Calculated properties

1. RbLaIr4Si4 (P4/mmm, tetragonal): DFT-r2SCAN volume 20.1 Å³/atom
2. monoclinic NbO(PO4) (P21/c, monoclinic): DFT-r2SCAN volume 14.3 Å³/atom [experiment: volume = 14.10 Å³/atom (diffraction)]
3. Sc7ZrV7O29(CO3) (Cm): DFT-HSE06 volume 11.6 Å³/atom
4. Nb3Sb4Te3 (Im-3m, cubic): DFT-r2SCAN volume 24.2 Å³/atom
5. PdAuIn2 (Fm-3m, cubic): DFT-r2SCAN volume 18.7 Å³/atom
6. Cs8Pb7SnO12 (P1): DFT-HSE06 volume 34.4 Å³/atom
7. Ca5Mg4N6 (C2/m, monoclinic): DFT-r2SCAN volume 14.2 Å³/atom
8. ReAu3AlSi (P4/nmm): DFT-r2SCAN volume 15.5 Å³/atom
9. Ca2PdAu (Fm-3m, cubic): DFT-r2SCAN volume 22.6 Å³/atom
10. BiCu6Mg4SbO12 (P-31m, trigonal): r2SCAN+rVV10 volume 12.0 Å³/atom
11. HfSn2O4 (P42/mbc, tetragonal): DFT-r2SCAN volume 17.2 Å³/atom
12. In3TaO7 (P-1, triclinic): DFT-r2SCAN volume 12.3 Å³/atom
13. YAgOTe (P4/nmm): DFT-r2SCAN volume 20.4 Å³/atom
14. NaSr7Ir4Ta4O24 (P1): DFT-r2SCAN volume 12.5 Å³/atom
15. Na8CdSb2O10 (P-1): DFT-r2SCAN volume 12.2 Å³/atom
16. Ca5Zn7Mo6O30 (P-1, triclinic): DFT-r2SCAN volume 16.3 Å³/atom